First-principles data

Al2 Ge2 S1 Se3 (space group Fmm2) by DFT-PBEsol => density of states within about 0.4 eV of the Fermi energy 0.224 states/eV per atom, ω_max(Γ) of the simulation cell 448.9 1/cm
strontium calcium germanide (SrCaGe2) (space group Amm2) by SOGGA => density of states within about 0.4 eV of the Fermi energy 0.421 states/eV per atom, formation energy referenced to the Cmcm phases of SrGe and CaGe 10.52 meV atom⁻¹
C1 Hf1 N3 Ta3 (space group Pm-3m) by r2SCAN+rVV10 => computed bandgap 0.0 eV
Ta-W compound Ta3W5 (space group Im-3m) by DFT-r2SCAN => ρ 18.36 g/cm3, average nearest-neighbor distance 2.779 Å, lattice constant a 6.419 Å, Ta-site bond length averaged over the 8 nearest neighbours 2.779 Å
In2Al4N3As3 (space group P3m1) by DFT-PBEsol (remark: without LO-TO splitting) => highest-frequency Γ mode without LO–TO splitting 697 1/cm
Ba-Sr-Cu-Zn compound BaSrCuZn (space group R3m) by r2SCAN+D3(BJ)-ATM => density of states within about 0.2 eV of the Fermi energy 0.837 states/eV per atom
MgZn2CdSTe3 (space group Pm) by DFT-HSE06 => average volume per atom 29 A^3/atom
hcp indium (space group P63/mmc) by HISS => computed bandgap 0.0 eV; vs expt.: In (I4/mmm): band gap 0 eV (a metal, no gap)
Nb-Fe-Ir compound NbFeIr6 (space group P-6m2) by r2SCAN+SOC (remark: not the ground state) => computed bandgap 0.0 eV
Al2 In1 N1 P2 (space group P3m1) by DFT-r2SCAN => formation enthalpy -0.6 eV/atom
Ag2 Ge1 S3 (space group Cc), +0.5% biaxial strain in the (010) plane by DFT-HSE06 (remark: without LO-TO splitting) => highest-frequency Γ mode without LO–TO splitting 423 1/cm
C1 Ge1 Si2 (space group Fmm2) by GFN1-xTB (tight binding) => density of states within about 0.2 eV of the Fermi energy 0.086 states/eV per atom
ScRhGaAl4 (space group P4/mmm) by DFT (LDA) => density of states within about 0.2 eV of the Fermi energy 0.276 states/eV per atom
As1 F5 Rb2 (space group I4mm), on the lattice of Cs2AsF5 by DFT-HSE06 => average nearest-neighbor distance 2.179 Å, Rb-site bond length averaged over the 10 nearest neighbours 3.239 Å
La-Ga compound LaGa3 (space group Pmmn) by DFT-HSE06 => average volume per atom 22 A^3/atom
lanthanum titanium platinum germanide (LaTiPt2Ge2) (space group P-3m1), on the lattice of LaScPt2Ge2 by DFT-PBEsol => average nearest-neighbor distance 2.696 Å, Ti-site bond length averaged over the 12 nearest neighbours 2.861 Å